{"compound": "WTe3O12", "space_group": "Pmm2", "method": "rev-vdW-DF2", "remark": "doubtful", "density of states within about 0.4 eV of the Fermi level [states/eV per atom]": 0.220}
{"compound": "1:2 ordered perovskite barium magnesium niobate", "system": "under 5 GPa", "method": "PBEsol", "mean electron mass [electron masses]": 0.70}
{"compound": "MgCuZn4O6", "space_group": "P3m1", "method": "PBE", "largest spin moment on one atom [μB]": 0.306}
{"compound": "Fe2PCl", "space_group": "P-4m2", "method": "PBE", "energy of formation [eV per atom]": 0.1}
{"compound": "B1 aluminum nitride", "system": "+1% uniaxial deformation along [111]", "method": "PBE+D3", "energy relative to the unstrained cell [meV/atom]": 1.649, "uniaxial stress, positive in tension [GPa]": 6.711}
{"compound": "LuAP (LuAlO3)", "space_group": "R3c", "system": "+1.6% (0001) biaxial strain, out-of-plane dimension fixed", "method": "PBEsol", "lowest optical phonon at the zone centre (negative if imaginary) [cm⁻¹]": 102.2, "mean electronic relative permittivity": 4.187, "long-wavelength refractive index (mean over directions)": 2.046, "birefringence (extraordinary less ordinary index)": -0.047, "expt.": "unstrained LuAlO3 (Pnma): refractive index 1.94 (298 K, Ce-activated)"}
{"compound": "Si3C2Ge", "space_group": "Cmc21", "system": "under 16 GPa", "method": "GFN1-xTB (tight binding)", "calculated band gap [eV]": 0.0}
{"compound": "PbSiO4", "space_group": "I-4", "method": "PBE", "remark": "doubtful", "hole mass (harmonic mean over directions) [m_e]": 4.521}
{"compound": "WMo3S4Se4", "space_group": "P3m1", "system": "-2.4% (0001) biaxial strain", "method": "PBE+D3(BJ)", "volume [Å³ per atom]": 18}
{"compound": "RbO", "space_group": "P63/mmc", "method": "WC", "energy relative to the P-62m structure [meV/atom]": 37.15}
{"compound": "Mn2SeTe", "space_group": "P-6m2", "system": "+1.6% (0001) biaxial strain, out-of-plane dimension fixed", "method": "PBE", "mean distance to the nearest neighbour [Å]": 2.764, "shortest distance from Mn to its first shell of neighbours [Å]": 2.734, "longest distance from Mn to its first shell of neighbours [Å]": 2.956}
{"compound": "Zr4CN3", "space_group": "Pm-3m", "method": "PET-OMat-S (machine-learned potential)", "longitudinal speed of sound in a polycrystal [km/s]": 7.863, "transverse speed of sound in a polycrystal [km/s]": 4.604, "elastic Debye temperature [K]": 657.4}
{"compound": "MgMnCo2Ag2", "space_group": "P21/m", "system": "-1.5% uniaxial deformation along [001]", "method": "SevenNet-l3i5 (machine-learned potential)", "volume [Å³ per atom]": 15}
{"compound": "ZrTaNbN3", "space_group": "Amm2", "system": "-0.75% uniaxial deformation along [100]", "method": "PBEsol", "lattice constant a [Å]": 5.476, "lattice constant b [Å]": 3.017, "lattice constant c [Å]": 15.69, "density [g/cm³]": 10.43, "mean distance to the nearest neighbour [Å]": 2.186, "shortest distance from Zr to its first shell of neighbours [Å]": 2.236}
{"compound": "MgCdSn2O6", "space_group": "Pmn21", "system": "+1.5% (001) biaxial strain", "method": "LDA", "calculated band gap [eV]": 1.2}
{"compound": "TaSbO5", "space_group": "I4mm", "system": "at 7.5 GPa", "method": "PBEsol", "calculated band gap [eV]": 2.1}
{"compound": "NaAuBr2", "space_group": "R-3m", "system": "at 0.5 GPa", "method": "GLLB-SC", "mean electron mass [electron masses]": 0.30}
{"compound": "TaNbP2", "space_group": "P4/mmm", "method": "PBE", "remark": "doubtful", "density of states within about 0.2 eV of the Fermi level [states/eV per atom]": 0.748, "mean Fermi velocity [10⁵ m/s]": 6.136}
{"compound": "lead(II) selenide (PbSe)", "system": "freestanding sheet, isotropic in-plane strain of -1%", "method": "PBEsol", "calculated band gap [eV]": 1.1}
{"compound": "Ba2RuNbO6", "space_group": "P4/mmm", "method": "MACE-MPA-0 (machine-learned potential)", "lowest optical phonon at the zone centre (negative if imaginary) [cm⁻¹]": 87.18}
{"compound": "W2MoSi6", "space_group": "Fmmm", "system": "-1.5% uniaxial strain along [001]", "method": "PBEsol", "remark": "doubtful", "density of states within about 0.2 eV of the Fermi level [states/eV per atom]": 0.082}
{"compound": "InBN2", "space_group": "R3m", "method": "TPSS", "hole mass (harmonic mean over directions) [m_e]": 0.269}
{"compound": "GaCu2InO4", "space_group": "P-3m1", "method": "PBE", "remark": "without LO-TO splitting", "top optical phonon [cm⁻¹]": 691}
{"compound": "Ge4S2SeTe", "space_group": "Pm", "system": "-1% (001) biaxial strain", "method": "r2SCAN", "calculated band gap [eV]": 0.5}
{"compound": "ZrNbCSi", "space_group": "R3m", "method": "r2SCAN", "density of states within about 0.2 eV of the Fermi level [states/eV per atom]": 0.716, "mean Fermi velocity [10⁵ m/s]": 3.212}
{"compound": "lead(II) tungstate (PbWO4)", "space_group": "I41/amd", "method": "HSE06@PBE", "calculated smallest direct gap [eV]": 5.063, "expt.": "PbWO4 (I41/a): optical gap 4.3 eV (exciton peak from polarized reflectivity)"}
{"compound": "LiAg2Al", "space_group": "P4/mmm", "system": "P4/mmm order with 33% unlike pairs", "method": "LDA", "remark": "doubtful: it includes the strain energy of another functional's geometry", "energy relative to the Fm-3m order [meV/atom]": 82.52}
{"compound": "GaBP2", "space_group": "P-4m2", "method": "r2SCAN", "mean electron mass [electron masses]": 0.25}
{"compound": "Hf2Zr3O10", "space_group": "I4/mmm", "system": "+2% (001) biaxial strain", "method": "PBE", "mean electron mass [electron masses]": 0.88}
{"compound": "inverse spinel cadmium indate", "space_group": "Imma", "system": "+1.5% (001) biaxial strain", "method": "MS2", "calculated band gap [eV]": 0.3}
{"compound": "EuGa2B2O7", "space_group": "Cmcm", "method": "PBE+U", "volume [Å³ per atom]": 12}
{"compound": "rhombohedral antimony", "space_group": "R-3m", "system": "+3.6% (0001) biaxial strain", "method": "PBEsol+D3(BJ)", "remark": "doubtful", "density of states within about 0.2 eV of the Fermi level [states/eV per atom]": 0.218}